Simulation summary

Compound	Space group	Case	expt.	Functional	Remark	Result
MnNiF4	Cmmm, no. 65	Cu replacing Ni, substituted fraction x = 1/4	-	LDA	doubtful: it includes the strain energy of another functional's geometry	substitution energy 0.1 eV
MnNbAs2	P-3m1, no. 164	-	-	PBE	-	lattice constant a 3.568 Å; lattice constant c 6.122 Å; density 7.323 g/cm³; mean distance to the nearest neighbour 2.530 Å; shortest distance between two atoms 2.492 Å
epsilon-indium monoselenide	-	-	band gap 1.31 eV (4 K, near-band-edge photoluminescence peak)	LDA	doubtful: the gap is so narrow that the bands may be crossed or inverted	theoretical band gap 0.1 eV
NaAgO (110) surface	I4/mmm, no. 139	19.9 Å slab	-	PBEsol	-	electron affinity 2.6 eV
aluminum	-	slab model of the (0001) surface, t ≈ 12 Å, outermost Al atoms replaced with Ni	-	WC	-	density of states within about 0.2 eV of the Fermi level 0.606 states/eV per atom
TiPdSi2 (010) surface	Pmn2_1, no. 31	17.2 Å slab	-	PBE+rVV10L	-	density of states within about 0.2 eV of the Fermi level 0.513 states/eV per atom
Be2LaYO5	Cc	-	-	LDA	doubtful: it includes the strain energy of another functional's geometry	energy of formation -3.5 eV per atom
B27 iron monoboride (001) surface	-	4.0 Å slab	-	PBE	-	mean distance to the nearest neighbour 1.872 Å; distance between the film's outermost nuclei 2.857 Å; shortest distance between two atoms 1.674 Å
BiMn2SbO6	R3, no. 146	-	-	PBE+U	-	theoretical gap between filled and empty levels 0.000 eV
zinc-blende cadmium telluride	-	Se replacing Te, substituted fraction x = 1/16	-	optB86b-vdW	doubtful: it includes the strain energy of another functional's geometry	substitution energy -0.3 eV
Ga2TeSe	-	freestanding sheet	-	PBEsol	doubtful	ionization potential 5.1 eV
Zn5S3Se2 (100) surface	C2, no. 5	4.3 Å slab	-	PBEsol	-	ionization potential 6.1 eV
InSn (010) surface	C2/m, no. 12	10.2 Å slab	-	PBEsol	-	work function 4.0 eV
TiSn2SSe5	P3m1, no. 156	neutral S antisite on the Se site (site 4 of 5), 36-atom simulation cell	-	PBE+D3(BJ)	-	mean outward shift of the defect site's first shell of neighbours -0.045 Å; largest shift of a host atom 0.050 Å
TlInTe5	I-4, no. 82	-	-	SCAN	-	energy of formation -0.2 eV per atom
Sc2InN3 (10-10) surface	P-3m1, no. 164	11.3 Å slab	-	PET-OMat-S (machine-learned potential)	-	surface energy 2.6 J/m²
TaNbO5	Immm, no. 71	-	-	PBE	-	theoretical widest gap near the Fermi level 1.866 eV; theoretical gap between filled and empty levels 1.866 eV
InScNP	R3m	-	-	PBE	doubtful: it includes the strain energy of another functional's geometry	energy of formation -0.6 eV per atom
copper dialuminide	Cmmm, no. 65	-	CuAl2 (I4/mcm): volume 14.96 Å³/atom (diffraction)	PBEsol	-	volume 14 Å³ per atom
InAl2Sb3	I-4m2, no. 119	neutral In antisite on the Al site, relative to the pure elements, supercell of 30 atoms	-	PET-OMat-S (machine-learned potential)	-	defect formation energy 0.1 eV
KAgTe	P4/nmm	(100) surface, 14.2 Å film	-	PBEsol	-	ionization potential 3.5 eV
hexagonal nickel antimonide (10-10) surface	-	10.3 Å slab	-	r²SCAN	doubtful: it includes the strain energy of another functional's geometry	surface energy 0.9 J/m²
WMoO6	Pm, no. 6	freestanding sheet, thickness of 2 layers	-	PBE	doubtful	ionization potential 7.6 eV
ScSb3Se2Te4	-	freestanding sheet	-	PBE	-	lattice constant a 4.161 Å; lattice constant b 7.361 Å; height between the outermost atoms 7.088 Å